Calculated properties

Pt4B3 in C2/c, no. 15
functional: LDA
heat of formation: -0.07 eV/atom

wurtzite AlSb
functional: PBEsol
remark: without LO-TO splitting
highest optical phonon frequency at Γ: 320 1/cm
expt.: AlSb (F-43m): highest zone-centre phonon = 319 cm⁻¹ (infrared reststrahlen reflectivity)

Li7BiO6 in R3, no. 146
functional: PBEsol
mass density: 4.258 g/cm3
average nearest-neighbor distance ⟨dNN⟩: 1.931 angstrom
length of lattice vector a: 5.631 angstrom
lattice parameter c: 15.06 angstrom
average Bi-site bond length (6 nearest neighbors): 2.127 angstrom

HfZrWMo3 in R3m, no. 160, biaxial ε∥ = +3%, (0001) plane
functional: PBEsol
perpendicular strain ε⊥ along the (0001) normal: -2.915 %

Ba2Ti2Se3Te3 in P-6m2, no. 187, pressure: 2 GPa
functional: PBE
volume: 28.2 A^3/atom

InF3 in P-3m1
functional: PET-OMat-S+D3(BJ) (machine-learned potential)
volume: 13.2 A^3/atom
expt.: InF3 (R-3c): volume = 15.19 Å³/atom (diffraction)

AuGa2 in Fm-3m, no. 225
functional: PET-MAD-S 1.6 (machine-learned potential)
K0: 88 GPa

Ta3Ni4 in R-3
functional: PET-OMat-S (machine-learned potential)
C44: 55.60 GPa

SnGe3HfSiN8 in Pm, no. 6
functional: PBE0@PBE
calculated Eg^dir: 3.493 eV

AgCuSe in Cmcm, no. 63
functional: mBJ
calculated Eg^dir: 0.342 eV

Ge4N4OS in Cm, no. 8, biaxial ε∥ = -1%, (001) plane
functional: LDA
distance from nitrogen to the furthest atom in its first coordination sphere: 1.854 angstrom
perpendicular strain ε⊥ along the (001) normal: 0.242 %

Rh2AuAg in P2/m, no. 10
functional: MACE-MPA-0 (machine-learned potential)
K0: 165 GPa